AlSbO₄ [No. 154] by HSE06@PBE => calculated band gap 4.5 eV
ordered In₀.₇₅Ga₀.₂₅P [No. 38] by GGA-PBE => calculated minimum direct energy gap 0.643 eV [lab value: In0.75Ga0.25P (P63mc): band gap 1.6 eV (nanostructure, 10 K, photoluminescence assigned to band-to-band emission)]
InSbPAs [Pmm2], -1.5% biaxial strain in the (010) plane by PET-OMAD-S (machine-learned potential) => volume per atom 22 Å^3/atom
GeSi₂O₆ [No. 5] by HSE => calculated band gap 6.8 eV
NiAuO₂ [No. 115], under uniaxial strain of +2.4% in the [110] direction by WC => calculated band gap 0.0 eV
GeSi₂ [No. 164], (0001) biaxial strain, ε = -2.4% by GGA-PBEsol => volume per atom 20 Å^3/atom
HfZrNi6 [P-6m2], +1% uniaxial strain along [11-20] by GGA-PBE => cell parameter a 5.298 Å, cell length c 4.291 Å, crystallographic density D_x 9.835 g/cc, mean nearest-neighbour distance 2.530 Å, distance from nickel to the closest atom in its first coordination shell 2.484 Å, longest center-to-vertex distance in the Ni coordination polyhedron 2.856 Å
smithsonite (ZnCO3) [R-3c], -3.6% uniaxial strain along [0001], other dimensions held by AM05 => calculated band gap 3.9 eV